Simulation summary

Calculations on monoclinic ordered Hf0.5Zr0.5O2 (P21/c, #14) with MACE-MPA-0 (machine-learned potential) yield a V/N of 13 Å^3/atom.
With GGA-PBE, we obtain for Li2TaVO6 (R3) a V/N of 10 Å^3/atom.
With SevenNet-l3i5 (machine-learned potential), we obtain for monoclinic EuGaO3 (C2/m, #12) a V/N of 14 Å^3/atom.
Calculations on orthorhombic SbBiO4 (Cmcm, #63) with PET-MAD-S 1.6 (machine-learned potential) yield a V/N of 14 Å^3/atom. In experiments on SbBiO4 (C2/c), the volume is 12.86 Å³/atom (293 K, diffraction).
Calculations on trigonal HgCdSTe (P3m1, #156) (+0.75% uniaxial strain parallel to [11-20]) with PET-OMAD-S (machine-learned potential) yield a V/N of 30 Å^3/atom.
Calculations on rutile-type WO2 with LDA yield a V/N of 11 Å^3/atom. Measurements on WO2 (P21/c) find a volume of 11.09 Å³/atom (diffraction).
Calculations on zinc-blende GaSb (F-43m) with GGA-PBEsol yield a V/N of 28 Å^3/atom.
With SevenNet-0 (machine-learned potential), we obtain for orthorhombic AgFeO2 (Cmcm, #63) (remark: doubtful) a V/N of 13 Å^3/atom. When AgFeO2 (R-3m) is measured, the volume is 12.39 Å³/atom (diffraction).
With GGA-PBEsol, we obtain for hcp Ir (P63/mmc, #194) (biaxially strained by -1% in the (0001) plane) a V/N of 14 Å^3/atom. In the lab, unstrained Ir (Fm-3m) shows a volume of 14.15 Å³/atom (diffraction).
With SCAN, we obtain for orthorhombic BaPbHf2O6 (Pmm2, #25) (+0.8% uniaxial strain parallel to [001]) a V/N of 14 Å^3/atom.
Calculations on Cd5S4Se (R3m) (-0.8% biaxial strain in the (10-10) plane) with SevenNet-l3i5 (machine-learned potential) yield a V/N of 27 Å^3/atom.
Calculations on trigonal ordered GaSb0.25As0.75 (P3m1, #156) with r²SCAN yield a V/N of 24 Å^3/atom.
Calculations on forsterite (Mg2SiO4) (Pnma, #62) with rigid-ion Morse (force field) yield a V/N of 11 Å^3/atom. Experiment gives it a volume of 10.37 Å³/atom (diffraction).
With GGA-PBEsol, we obtain for SrCaHf2O6 (Pmm2) a V/N of 14 Å^3/atom.
Calculations on orthorhombic ordered Ge0.25Si0.75O2 (Immm, #71) with MACE-MPA-0+D3(BJ) (machine-learned potential) yield a V/N of 8 Å^3/atom.
With GGA-PBE, we obtain for merenskyite (PdTe2) (biaxially strained by +1.2% in the (0001) plane) a V/N of 26 Å^3/atom. Measurements on unstrained PdTe2 (P-3m1) find a volume of 23.90 Å³/atom (113 K, diffraction).
With PET-MAD-S 1.6 (machine-learned potential), we obtain for defect chalcopyrite CdGa2S4 (I-4, #82) (-3% uniaxial strain parallel to [100]) a V/N of 23 Å^3/atom. Experiment gives unstrained CdGa2S4 (I-4) a volume of 22.37 Å³/atom (diffraction).
With PBE+D3(BJ), we obtain for hexagonal WIrO4 (P-6m2, #187) a V/N of 12 Å^3/atom.
With PET-OMAD-S (machine-learned potential), we obtain for orthorhombic ScHfMo2Ga2 (Amm2, #38) (-1.5% uniaxial strain parallel to [010]) a V/N of 17 Å^3/atom.
Calculations on tetragonal ordered W0.5Mo0.5O3 (P4/mmm, #123) with GGA-PBEsol yield a V/N of 14 Å^3/atom.
With LDA, we obtain for orthorhombic MgSiO3 (Pbcn, #60) a V/N of 10 Å^3/atom. As measured, MgSiO3 (Pbcn) has a volume of 10.75 Å³/atom (diffraction).
Calculations on tetragonal CuGaTe2 (I41/amd, #141) with GGA-PBEsol yield a V/N of 22 Å^3/atom.
With GGA-PBEsol, we obtain for orthorhombic MgZn2O3 (Imm2, #44) (biaxially strained by +1.6% in the (001) plane) a V/N of 12 Å^3/atom.
With r²SCAN, we obtain for hexagonal SiC (P63/mmc, #194) a V/N of 8 Å^3/atom. In the lab, SiC (51-layer polytype, R3m) shows a volume of 10.34 Å³/atom (diffraction).